Relaxed structures from a DFT study of B on Mo's site in MoO3 (Pnma)

They can include metastable forms and reference structures, such as a clean host or a free molecule. Learned potentials proposed many of the starting structures, and made any amorphous part.

A periodic cell (BMo31O96, net moment 1 μB), relaxed in HSE06 with forces of up to 0.32 eV/Å left:
128
Lattice="0 7.3568 -7.8071 0 -7.3568 -7.8071 -13.7642 0 0" pbc="T T T"
Mo -5.469 0.917 -13.973
O -5.975 -0.928 -13.667
O -1.099 -0.88 -13.749
O -7.757 0.917 -13.661
O -3.839 0.933 -13.734
O -12.659 1.083 -13.745
O -9.929 -0.876 -13.566
Mo -8.296 -0.919 -13.352
Mo -1.373 -0.922 -12.058
Mo -1.387 2.751 -12.057
O -3.018 -0.932 -11.92
O -5.642 -2.764 -11.79
O -0.885 -2.766 -11.753
O -12.813 -0.898 -11.77
O -5.712 0.92 -11.784
O -12.842 2.735 -11.758
O -3.023 2.774 -11.846
O -0.854 0.922 -11.743
O -10.651 -2.769 -11.558
O -8.112 -0.919 -11.639
O -10.677 0.928 -11.627
O -8.121 2.754 -11.641
Mo -12.296 -2.741 -11.458
Mo -12.31 0.915 -11.392
Mo -5.461 -2.761 -10.078
Mo -5.475 0.917 -10.082
Mo -5.46 4.597 -10.067
O -3.823 -2.754 -9.874
O -1.223 -0.91 -9.854
O -3.832 0.901 -9.945
O -1.211 2.732 -9.854
O -5.967 -4.599 -9.769
O -1.301 -4.54 -9.846
O -7.791 -2.766 -9.758
O -12.565 -2.671 -9.752
O -5.989 -0.927 -9.774
O -5.982 2.759 -9.766
O -7.795 4.599 -9.755
O -3.824 4.617 -9.847
O -12.488 0.907 -9.693
O -7.783 0.918 -9.744
O -12.498 4.46 -9.719
O -9.931 -4.666 -9.572
O -9.939 -0.906 -9.617
O -9.941 2.742 -9.621
Mo -8.286 -4.607 -9.437
Mo -8.299 -0.921 -9.443
Mo -8.303 2.757 -9.438
B -12.909 -5.945 -8.154
Mo -1.446 -4.535 -8.135
Mo -1.447 -0.887 -8.147
Mo -1.447 2.727 -8.149
Mo -1.225 6.403 -8.142
O -0.563 -6.355 -7.97
O -12.963 -4.512 -7.994
O -3.085 -0.851 -7.962
O -3.087 2.645 -7.969
O -5.629 -6.444 -7.88
O -3.071 -4.718 -7.901
O -5.68 -2.758 -7.882
O -5.653 0.912 -7.883
O -5.699 4.598 -7.884
O -12.913 6.159 -7.85
O -2.838 6.675 -7.869
O -0.998 -2.728 -7.807
O -12.881 -0.922 -7.791
O -0.881 0.899 -7.811
O -12.903 2.702 -7.776
O -1.044 4.535 -7.81
O -8.049 -4.6 -7.734
O -10.717 -2.777 -7.716
O -8.09 -0.927 -7.734
O -8.098 2.756 -7.729
O -10.658 4.585 -7.664
O -8.064 6.437 -7.729
O -10.736 0.92 -7.628
Mo -12.354 -2.754 -7.544
Mo -12.301 4.55 -7.458
Mo -12.371 0.913 -7.408
O -12.003 -6.45 -7.049
Mo -5.463 -2.759 -6.175
Mo -5.469 0.915 -6.171
Mo -5.458 4.597 -6.179
O -1.222 -4.616 -5.965
O -3.821 -2.755 -6.012
O -3.833 0.901 -5.962
O -3.814 4.602 -6.047
O -5.984 -4.593 -5.863
O -5.986 -0.926 -5.859
O -1.205 -0.895 -5.927
O -1.212 2.707 -5.931
O -5.974 2.758 -5.866
O -9.921 -4.64 -5.787
O -12.555 -2.771 -5.832
O -7.785 -2.759 -5.839
O -7.771 0.916 -5.848
O -7.793 4.593 -5.839
O -9.934 -0.911 -5.729
O -12.537 0.903 -5.687
O -9.934 2.727 -5.701
O -12.522 4.488 -5.71
Mo -8.289 -4.605 -5.546
Mo -8.296 -0.922 -5.535
Mo -8.295 2.755 -5.532
Mo -1.392 -0.92 -4.218
Mo -1.419 2.757 -4.228
O -3.06 2.767 -4.066
O -5.637 -2.763 -3.972
O -3.028 -0.946 -4.024
O -5.683 0.916 -3.977
O -0.851 -2.766 -3.947
O -0.885 0.918 -3.856
O -10.688 -2.762 -3.816
O -12.832 -0.892 -3.794
O -8.107 -0.915 -3.824
O -12.85 2.715 -3.792
O -8.089 2.747 -3.821
O -10.727 0.918 -3.713
Mo -12.326 -2.789 -3.606
Mo -12.349 0.926 -3.478
Mo -5.456 0.914 -2.271
O -3.814 0.905 -2.119
O -1.139 -0.966 -2.05
O -5.979 -0.923 -1.962
O -7.76 0.916 -1.935
O -9.938 -0.861 -1.774
O -12.445 1.012 -1.677
Mo -8.296 -0.918 -1.627

A periodic cell (BMo31O96, charge -1), relaxed in HSE06 with forces of up to 0.57 eV/Å left:
128
Lattice="0 7.3568 -7.8071 0 -7.3568 -7.8071 -13.7642 0 0" pbc="T T T"
B -12.552 0.513 -14.72
Mo -5.442 0.917 -13.984
O -3.804 0.902 -13.804
O -1.24 -0.954 -13.706
O -5.973 -0.921 -13.666
O -7.734 0.919 -13.653
O -9.909 -0.837 -13.617
Mo -8.281 -0.913 -13.366
O -12.637 0.75 -13.432
Mo -1.403 -0.937 -11.998
Mo -1.418 2.747 -11.998
O -5.681 -2.766 -11.788
O -3.045 -0.934 -11.791
O -5.637 0.921 -11.783
O -3.061 2.747 -11.798
O -0.903 -2.785 -11.685
O -8.123 -0.928 -11.652
O -0.928 0.907 -11.68
O -12.854 2.783 -11.663
O -10.695 -2.748 -11.567
O -12.892 -0.995 -11.589
O -10.689 0.891 -11.591
O -8.089 2.763 -11.649
Mo -12.335 0.911 -11.499
Mo -12.336 -2.788 -11.35
Mo -5.458 -2.763 -10.079
Mo -5.462 0.918 -10.07
Mo -5.46 4.595 -10.081
O -3.821 -2.763 -9.913
O -3.823 4.579 -9.914
O -1.204 -4.659 -9.834
O -5.968 -4.6 -9.768
O -7.789 -2.767 -9.752
O -1.189 -0.954 -9.811
O -5.981 -0.923 -9.779
O -7.783 0.916 -9.769
O -3.829 0.923 -9.848
O -5.987 2.757 -9.767
O -1.176 2.788 -9.814
O -7.791 4.604 -9.753
O -12.566 0.909 -9.749
O -12.537 4.741 -9.661
O -9.93 -4.673 -9.614
O -12.505 -2.872 -9.636
O -9.936 -0.935 -9.608
O -9.933 2.769 -9.643
Mo -8.293 -4.611 -9.453
Mo -8.297 2.76 -9.454
Mo -8.297 -0.925 -9.45
Mo -1.402 -4.641 -8.121
Mo -1.365 -0.945 -8.105
Mo -1.345 2.788 -8.106
Mo -1.421 6.473 -8.121
O -3.062 6.352 -7.975
O -5.652 -6.445 -7.885
O -3.045 -4.524 -7.929
O -5.651 -2.751 -7.884
O -3.007 -0.976 -7.924
O -5.695 0.912 -7.881
O -2.987 2.832 -7.909
O -5.654 4.597 -7.884
O -12.13 -5.782 -7.782
O -0.818 -2.8 -7.814
O -12.819 -0.938 -7.831
O -10.669 0.949 -7.755
O -0.893 0.922 -7.836
O -12.828 2.809 -7.839
O -0.802 4.655 -7.814
O -1.061 -6.45 -7.749
O -8.071 -4.619 -7.743
O -10.67 -2.847 -7.675
O -8.069 -0.917 -7.743
O -8.092 2.752 -7.743
O -10.685 4.623 -7.668
O -8.03 6.454 -7.745
O -12.94 -4.637 -7.637
Mo -12.316 0.959 -7.626
Mo -12.309 -2.765 -7.474
Mo -12.324 4.707 -7.465
O -12.715 6.614 -7.537
Mo -5.456 -2.758 -6.171
Mo -5.463 0.917 -6.175
Mo -5.46 4.595 -6.172
O -3.823 -2.746 -5.968
O -3.822 0.913 -6.024
O -3.826 4.602 -5.971
O -5.959 -4.6 -5.872
O -1.245 -4.594 -5.892
O -7.779 -2.766 -5.864
O -1.205 -0.961 -5.943
O -5.985 -0.92 -5.858
O -12.552 0.921 -5.917
O -5.979 2.756 -5.87
O -1.163 2.79 -5.936
O -7.78 4.602 -5.864
O -9.918 -4.672 -5.755
O -12.487 -2.761 -5.768
O -9.93 -0.945 -5.774
O -7.787 0.917 -5.844
O -12.511 4.59 -5.768
O -9.935 2.779 -5.739
Mo -8.285 -4.607 -5.553
Mo -8.299 -0.925 -5.549
Mo -8.3 2.76 -5.549
Mo -1.391 -0.935 -4.23
Mo -1.39 2.743 -4.227
O -3.036 2.738 -4.061
O -5.682 -2.766 -3.982
O -12.878 -0.983 -4.041
O -3.034 -0.919 -4.026
O -5.643 0.923 -3.985
O -0.898 0.905 -3.984
O -0.911 -2.767 -3.888
O -10.627 0.887 -3.86
O -12.856 2.766 -3.936
O -8.122 -0.933 -3.835
O -8.093 2.768 -3.838
O -10.69 -2.741 -3.747
Mo -12.293 0.9 -3.744
Mo -12.336 -2.734 -3.571
Mo -5.446 0.919 -2.273
O -12.587 0.703 -2.13
O -3.81 0.927 -2.075
O -5.959 -0.921 -1.975
O -1.184 -0.889 -2.021
O -7.746 0.917 -1.967
O -9.934 -0.842 -1.749
Mo -8.293 -0.909 -1.641

A periodic cell (BMo31O96, charge -2, net moment 1 μB), relaxed in HSE06 with forces of up to 0.44 eV/Å left:
128
Lattice="0 7.3568 -7.8071 0 -7.3568 -7.8071 -13.7642 0 0" pbc="T T T"
Mo -5.449 0.918 -13.986
O -3.811 0.921 -13.825
O -5.966 -0.923 -13.677
O -1.213 -0.936 -13.72
O -7.748 0.917 -13.663
O -9.925 -0.86 -13.575
O -12.57 0.948 -13.616
Mo -8.29 -0.917 -13.367
Mo -1.413 -0.924 -12.023
Mo -1.414 2.763 -12.021
O -5.682 -2.759 -11.788
O -3.064 -0.906 -11.849
O -5.655 0.919 -11.793
O -3.065 2.743 -11.84
O -0.919 -2.761 -11.714
O -12.884 -0.914 -11.722
O -8.098 -0.92 -11.653
O -0.898 0.92 -11.737
O -12.887 2.76 -11.709
O -8.11 2.759 -11.653
O -10.679 -2.734 -11.574
O -10.721 0.917 -11.623
Mo -12.331 -2.758 -11.424
Mo -12.369 0.921 -11.437
Mo -5.457 -2.758 -10.078
Mo -5.464 0.919 -10.079
Mo -5.46 4.595 -10.078
O -3.82 -2.743 -9.915
O -1.233 -0.9 -9.851
O -3.831 0.919 -9.882
O -3.824 4.583 -9.916
O -5.968 -4.596 -9.771
O -1.164 -4.583 -9.84
O -7.787 -2.757 -9.758
O -5.981 -0.919 -9.773
O -7.778 0.919 -9.764
O -1.23 2.738 -9.85
O -5.985 2.757 -9.773
O -7.793 4.595 -9.757
O -12.558 -2.721 -9.722
O -12.541 0.919 -9.729
O -12.555 4.561 -9.718
O -9.93 -4.613 -9.639
O -9.938 -0.906 -9.632
O -9.941 2.741 -9.63
Mo -8.298 -4.6 -9.462
Mo -8.304 -0.919 -9.453
Mo -8.307 2.757 -9.451
Mo -1.334 -4.621 -8.127
Mo -1.398 -0.918 -8.135
Mo -1.399 2.754 -8.135
Mo -1.331 6.456 -8.127
O -5.675 -6.439 -7.887
O -2.982 -4.482 -7.917
O -5.653 -2.755 -7.886
O -3.046 -0.908 -7.916
O -5.679 0.918 -7.883
O -3.047 2.746 -7.918
O -5.654 4.591 -7.885
O -2.978 6.316 -7.913
O -10.991 -6.399 -7.765
O -1.072 -6.438 -7.827
O -8.079 -4.613 -7.75
O -0.905 -2.704 -7.807
O -12.904 -0.899 -7.809
O -0.899 0.917 -7.81
O -12.906 2.731 -7.807
O -0.909 4.538 -7.806
O -12.954 -4.501 -7.743
O -10.743 -2.819 -7.697
O -8.09 -0.917 -7.742
O -10.723 0.917 -7.691
O -8.094 2.755 -7.74
O -10.742 4.649 -7.696
O -12.958 6.324 -7.748
O -8.077 6.45 -7.748
Mo -12.395 -2.809 -7.467
Mo -12.372 0.919 -7.485
Mo -12.395 4.647 -7.466
B -12.013 -6.385 -6.924
Mo -5.46 -2.755 -6.171
Mo -5.468 0.917 -6.172
Mo -5.457 4.59 -6.171
O -3.829 -2.736 -5.965
O -3.833 0.919 -5.992
O -3.826 4.567 -5.967
O -5.969 -4.598 -5.87
O -1.22 -4.582 -5.911
O -7.79 -2.765 -5.867
O -5.988 -0.92 -5.865
O -1.213 -0.892 -5.902
O -7.795 0.918 -5.851
O -1.216 2.728 -5.902
O -5.987 2.755 -5.865
O -7.787 4.603 -5.866
O -9.922 -4.675 -5.771
O -12.551 0.918 -5.782
O -12.555 -2.707 -5.732
O -9.945 -0.937 -5.737
O -9.943 2.773 -5.733
O -12.556 4.544 -5.729
Mo -8.291 -4.605 -5.559
Mo -8.311 -0.925 -5.555
Mo -8.309 2.76 -5.555
Mo -1.391 -0.911 -4.197
Mo -1.391 2.75 -4.196
O -5.685 -2.761 -3.981
O -3.038 -0.886 -4.002
O -5.65 0.917 -3.976
O -3.038 2.723 -3.999
O -0.92 -2.756 -3.906
O -12.855 -0.922 -3.864
O -0.864 0.92 -3.871
O -12.856 2.762 -3.865
O -10.678 -2.782 -3.766
O -8.098 -0.93 -3.843
O -10.661 0.919 -3.812
O -8.091 2.766 -3.844
Mo -12.33 -2.758 -3.612
Mo -12.307 0.92 -3.547
Mo -5.454 0.918 -2.263
O -3.821 0.916 -2.053
O -5.97 -0.924 -1.964
O -1.164 -0.935 -2.034
O -7.769 0.919 -1.968
O -12.426 0.922 -1.875
O -9.935 -0.894 -1.821
Mo -8.302 -0.917 -1.653

A periodic cell (BMo31O96, charge -3), relaxed in HSE06 with forces of up to 0.88 eV/Å left:
128
Lattice="0 7.3568 -7.8071 0 -7.3568 -7.8071 -13.7642 0 0" pbc="T T T"
B -11.563 0.912 -14.49
Mo -5.46 0.92 -13.978
O -3.822 0.92 -13.847
O -5.965 -0.92 -13.667
O -1.198 -0.942 -13.74
O -7.804 0.92 -13.641
O -9.94 -0.992 -13.466
O -12.425 0.913 -13.549
Mo -8.306 -0.925 -13.345
Mo -1.405 -0.916 -12.047
Mo -1.405 2.755 -12.047
O -3.059 -0.892 -11.876
O -3.059 2.731 -11.877
O -5.695 -2.765 -11.78
O -5.666 0.921 -11.79
O -0.89 0.919 -11.773
O -0.934 -2.757 -11.731
O -12.877 -0.929 -11.72
O -12.874 2.766 -11.724
O -10.692 -2.782 -11.57
O -8.058 -0.926 -11.633
O -10.656 0.919 -11.556
O -8.058 2.767 -11.634
Mo -12.315 0.919 -11.494
Mo -12.347 -2.767 -11.446
Mo -5.467 -2.762 -10.07
Mo -5.471 0.92 -10.076
Mo -5.468 4.602 -10.07
O -1.183 -4.59 -9.872
O -3.831 -2.749 -9.916
O -1.252 -0.884 -9.872
O -3.837 0.92 -9.892
O -1.25 2.724 -9.873
O -3.831 4.588 -9.917
O -5.978 -4.597 -9.755
O -5.979 -0.919 -9.765
O -12.578 0.92 -9.778
O -7.783 0.92 -9.757
O -5.979 2.759 -9.763
O -7.791 -2.764 -9.742
O -12.583 -2.728 -9.744
O -12.583 4.565 -9.745
O -7.79 4.604 -9.742
O -9.951 -4.611 -9.615
O -9.936 -0.927 -9.637
O -9.936 2.767 -9.639
Mo -8.303 -0.924 -9.45
Mo -8.304 2.764 -9.45
Mo -8.325 -4.605 -9.428
Mo -1.32 -4.63 -8.155
Mo -1.427 -0.913 -8.159
Mo -1.425 2.752 -8.159
Mo -1.319 6.469 -8.155
O -5.71 -6.438 -7.877
O -2.965 -4.455 -7.908
O -5.657 -2.752 -7.878
O -12.923 -0.889 -7.851
O -3.077 -0.9 -7.941
O -5.678 0.918 -7.879
O -3.075 2.741 -7.941
O -5.658 4.594 -7.878
O -2.965 6.295 -7.912
O -1.093 -6.437 -7.842
O -13 -4.44 -7.798
O -0.938 -2.684 -7.834
O -0.924 0.92 -7.818
O -12.923 2.727 -7.85
O -0.935 4.524 -7.835
O -12.995 6.281 -7.798
O -8.103 -4.591 -7.716
O -10.756 -2.805 -7.73
O -8.093 -0.913 -7.737
O -10.725 0.92 -7.748
O -8.096 2.754 -7.737
O -10.755 4.642 -7.73
O -8.101 6.431 -7.715
O -10.64 -6.44 -7.505
Mo -12.409 -2.794 -7.497
Mo -12.377 0.919 -7.55
Mo -12.409 4.633 -7.496
Mo -5.466 -2.754 -6.164
Mo -5.469 0.92 -6.168
Mo -5.466 4.595 -6.164
O -3.836 -2.727 -5.953
O -3.835 0.919 -5.985
O -3.836 4.569 -5.955
O -5.965 -4.597 -5.862
O -1.197 -4.576 -5.932
O -7.771 -2.753 -5.85
O -5.988 -0.914 -5.856
O -1.25 -0.903 -5.929
O -1.248 2.742 -5.929
O -5.987 2.754 -5.859
O -12.566 -2.704 -5.756
O -12.553 0.918 -5.844
O -7.789 0.92 -5.844
O -12.566 4.545 -5.756
O -7.77 4.592 -5.85
O -9.94 -4.527 -5.659
O -9.941 -0.931 -5.742
O -9.941 2.771 -5.738
Mo -8.307 -4.593 -5.538
Mo -8.31 -0.92 -5.541
Mo -8.31 2.759 -5.54
Mo -1.41 -0.918 -4.221
Mo -1.41 2.756 -4.221
O -5.696 -2.755 -3.972
O -3.057 -0.897 -4.009
O -5.658 0.921 -3.965
O -3.058 2.737 -4.013
O -0.933 -2.761 -3.924
O -12.898 -0.928 -3.915
O -0.904 0.92 -3.927
O -12.897 2.767 -3.916
O -10.691 -2.733 -3.764
O -8.111 -0.921 -3.828
O -10.675 0.918 -3.791
O -8.108 2.761 -3.828
Mo -12.347 -2.751 -3.64
Mo -12.338 0.92 -3.596
Mo -5.467 0.92 -2.251
O -1.178 -0.927 -2.064
O -5.977 -0.92 -1.95
O -3.836 0.921 -2.035
O -12.537 0.92 -1.949
O -7.783 0.92 -1.94
O -9.951 -0.907 -1.805
Mo -8.325 -0.912 -1.621

A periodic cell (BMo31O96, charge +3), relaxed in DD-RSH-CAM with forces of up to 0.44 eV/Å left:
128
Lattice="0 7.3568 -7.8071 0 -7.3568 -7.8071 -13.7642 0 0" pbc="T T T"
O -10.611 -0.119 -14.863
O -11.93 -0.072 -14.669
Mo -5.546 0.963 -13.992
O -1.047 -0.814 -13.759
O -3.929 0.872 -13.789
O -6.206 -0.913 -13.678
O -10.064 -0.729 -13.747
O -7.817 0.916 -13.673
Mo -8.223 -0.909 -13.438
Mo -1.314 -0.911 -12.065
Mo -1.324 2.794 -12.054
O -2.931 -0.864 -11.905
O -5.75 -2.74 -11.806
O -8.322 -0.948 -11.785
O -5.753 0.912 -11.806
O -2.928 2.751 -11.801
O -0.847 -2.729 -11.739
O -12.862 -0.881 -11.675
O -10.895 0.944 -11.74
O -0.741 0.949 -11.743
O -8.15 2.746 -11.662
O -12.879 2.757 -11.636
O -10.713 -2.701 -11.513
Mo -12.332 -2.72 -11.349
Mo -12.435 0.933 -11.2
Mo -5.55 -2.754 -10.113
Mo -5.555 0.931 -10.113
Mo -5.533 4.605 -10.098
O -3.929 -2.715 -9.918
O -3.934 0.925 -9.92
O -3.917 4.6 -9.869
O -6.037 -4.585 -9.782
O -1.305 -4.497 -9.76
O -6.098 -0.916 -9.811
O -1.189 -0.859 -9.816
O -6.061 2.76 -9.787
O -1.13 2.775 -9.796
O -12.571 -2.691 -9.666
O -7.815 -2.742 -9.731
O -7.793 0.905 -9.745
O -7.823 4.594 -9.748
O -9.921 -4.638 -9.598
O -9.903 -0.874 -9.622
O -9.929 2.702 -9.647
O -12.447 4.585 -9.621
O -12.392 0.892 -9.517
Mo -8.295 -4.601 -9.42
Mo -8.288 -0.915 -9.361
Mo -8.309 2.749 -9.424
B -13.167 -5.782 -8.522
Mo -1.529 -4.445 -8.065
Mo -1.436 -0.836 -8.129
Mo -1.333 2.787 -8.108
Mo -1.209 6.432 -8.105
O -0.604 -6.325 -8.001
O -3.053 -0.814 -7.973
O -5.728 -6.447 -7.87
O -12.911 -4.593 -7.932
O -3.135 -4.593 -7.879
O -5.7 -2.735 -7.878
O -5.707 0.914 -7.881
O -2.947 2.844 -7.921
O -5.748 4.617 -7.874
O -2.818 6.517 -7.944
O -0.984 -2.693 -7.766
O -0.856 0.945 -7.782
O -0.719 4.621 -7.783
O -8.172 6.453 -7.771
O -8.096 -4.596 -7.732
O -10.74 -2.756 -7.653
O -12.865 -0.927 -7.702
O -8.144 -0.91 -7.678
O -12.811 2.676 -7.726
O -8.146 2.743 -7.732
O -12.562 6.362 -7.708
O -10.584 4.42 -7.585
Mo -12.354 -2.781 -7.483
O -10.706 0.841 -7.506
Mo -12.32 0.851 -7.36
Mo -12.204 4.436 -7.408
Mo -5.505 -2.733 -6.19
Mo -5.51 0.917 -6.193
Mo -5.551 4.581 -6.19
O -1.19 -4.629 -5.96
O -3.883 -2.731 -5.99
O -3.889 0.933 -5.997
O -3.933 4.688 -6.008
O -6.026 -4.586 -5.884
O -6.024 -0.911 -5.869
O -1.233 -0.859 -5.884
O -6.035 2.77 -5.886
O -1.154 2.769 -5.885
O -7.866 4.615 -5.88
O -9.938 -4.601 -5.77
O -12.568 -2.821 -5.801
O -7.799 -2.747 -5.829
O -7.792 0.92 -5.815
O -9.939 2.693 -5.657
O -12.441 4.543 -5.727
O -9.926 -0.922 -5.641
O -12.552 0.921 -5.638
Mo -8.323 -4.57 -5.541
Mo -8.298 -0.92 -5.498
Mo -8.312 2.734 -5.514
Mo -1.38 -0.884 -4.192
Mo -1.404 2.777 -4.204
O -3.023 2.8 -4.065
O -5.696 -2.76 -3.983
O -5.693 0.932 -3.982
O -0.818 -2.743 -3.93
O -2.985 -0.925 -3.944
O -10.749 -2.788 -3.799
O -12.817 -0.874 -3.803
O -8.067 -0.917 -3.812
O -0.885 0.953 -3.839
O -12.832 2.761 -3.808
O -8.095 2.789 -3.833
O -10.73 0.929 -3.701
Mo -12.34 0.947 -3.618
Mo -12.348 -2.758 -3.514
Mo -5.526 0.922 -2.291
O -3.908 0.93 -2.069
O -6.039 -0.917 -1.979
O -1.021 -0.941 -1.985
O -9.934 -0.902 -1.889
O -7.795 0.926 -1.947
O -12.556 1.046 -1.778
Mo -8.314 -0.921 -1.672

A periodic cell (BMo31O96, charge +2, net moment 1 μB), relaxed in DD-RSH-CAM with forces of up to 0.33 eV/Å left:
128
Lattice="0 7.3568 -7.8071 0 -7.3568 -7.8071 -13.7642 0 0" pbc="T T T"
B -13.669 0.005 -14.321
Mo -5.462 0.916 -13.997
O -3.843 0.904 -13.754
O -5.963 -0.925 -13.692
O -7.708 0.921 -13.657
O -9.847 -0.898 -13.57
O -0.885 -0.755 -13.536
O -12.763 0.725 -13.545
Mo -8.225 -0.915 -13.349
O -2.968 -1.007 -11.892
O -3.032 2.787 -11.865
Mo -1.413 2.759 -11.944
O -5.629 -2.755 -11.781
Mo -1.36 -0.935 -11.776
Mo -12.328 0.938 -11.79
O -5.667 0.918 -11.787
O -10.714 0.967 -11.8
O -8.053 -0.917 -11.659
O -12.821 2.749 -11.674
O -8.078 2.763 -11.66
O -0.84 -2.774 -11.619
O -0.92 0.921 -11.595
O -10.715 -2.824 -11.514
O -12.78 -0.954 -11.545
Mo -12.319 -2.79 -11.283
Mo -5.463 -2.758 -10.091
Mo -5.473 0.918 -10.102
Mo -5.46 4.601 -10.1
O -3.84 -2.74 -9.863
O -3.842 0.886 -9.922
O -3.835 4.608 -9.885
O -5.959 -4.595 -9.788
O -7.728 -2.757 -9.753
O -5.986 -0.917 -9.784
O -1.219 -0.931 -9.796
O -12.508 0.939 -9.802
O -7.724 0.928 -9.752
O -5.966 2.761 -9.794
O -1.25 2.772 -9.806
O -7.721 4.604 -9.752
O -9.854 -0.894 -9.685
O -12.596 4.68 -9.667
O -1.019 -4.778 -9.626
O -9.846 -4.616 -9.603
O -12.499 -2.841 -9.569
O -9.858 2.774 -9.646
Mo -8.218 -4.596 -9.432
Mo -8.231 -0.914 -9.447
Mo -8.231 2.768 -9.443
O -11.692 -6.305 -8.786
Mo -1.401 6.338 -8.208
Mo -12.324 0.961 -8.062
Mo -1.467 2.696 -8.109
Mo -1.307 -4.658 -7.956
Mo -1.458 -0.962 -8.049
O -5.616 -6.432 -7.881
O -2.928 -4.731 -7.863
O -5.66 -2.757 -7.885
O -3.068 -0.897 -7.913
O -5.627 0.923 -7.884
O -3.08 2.692 -7.928
O -5.631 4.593 -7.883
O -2.995 6.426 -7.885
O -0.99 -2.751 -7.783
O -12.847 -0.859 -7.82
O -8.076 -0.912 -7.756
O -0.912 0.9 -7.843
O -10.721 0.956 -7.845
O -12.906 2.756 -7.807
O -8.047 2.763 -7.756
O -0.958 4.549 -7.807
O -8.011 -4.597 -7.748
O -8.029 6.439 -7.744
O -12.815 -4.459 -7.592
O -10.597 -2.633 -7.618
O -10.848 4.677 -7.631
O -0.793 -6.607 -7.501
Mo -12.213 -2.623 -7.472
O -13.107 6.383 -7.455
Mo -12.443 4.576 -7.35
Mo -5.467 -2.759 -6.198
Mo -5.47 0.922 -6.192
Mo -5.461 4.593 -6.194
O -3.839 -2.76 -6.01
O -1.192 -0.92 -5.957
O -3.848 0.936 -5.959
O -12.506 0.968 -5.951
O -3.838 4.56 -5.976
O -5.969 -4.594 -5.878
O -5.974 -0.918 -5.886
O -5.986 2.759 -5.88
O -1.245 2.77 -5.87
O -9.844 -4.619 -5.798
O -1.097 -4.631 -5.83
O -7.729 -2.752 -5.845
O -12.512 -2.733 -5.782
O -7.717 0.922 -5.844
O -9.849 2.77 -5.776
O -7.719 4.599 -5.843
O -9.853 -0.886 -5.726
O -12.557 4.48 -5.655
Mo -8.227 -4.595 -5.546
Mo -8.227 -0.914 -5.526
Mo -8.229 2.765 -5.535
Mo -1.404 -0.937 -4.25
Mo -12.352 0.915 -4.259
Mo -1.35 2.739 -4.173
O -3.016 -0.924 -4.073
O -5.632 -2.753 -3.982
O -5.643 0.92 -3.975
O -0.831 0.892 -3.962
O -0.875 -2.749 -3.899
O -12.852 -0.898 -3.943
O -10.759 0.943 -3.93
O -2.947 2.738 -3.873
O -8.047 -0.917 -3.838
O -12.869 2.692 -3.784
O -8.077 2.758 -3.843
O -10.734 -2.736 -3.709
Mo -12.35 -2.729 -3.538
Mo -5.453 0.917 -2.288
O -1.23 -0.872 -2.076
O -3.829 0.893 -2.085
O -5.965 -0.921 -1.976
O -7.707 0.923 -1.937
O -9.846 -0.868 -1.812
O -12.353 0.54 -1.801
Mo -8.22 -0.911 -1.625
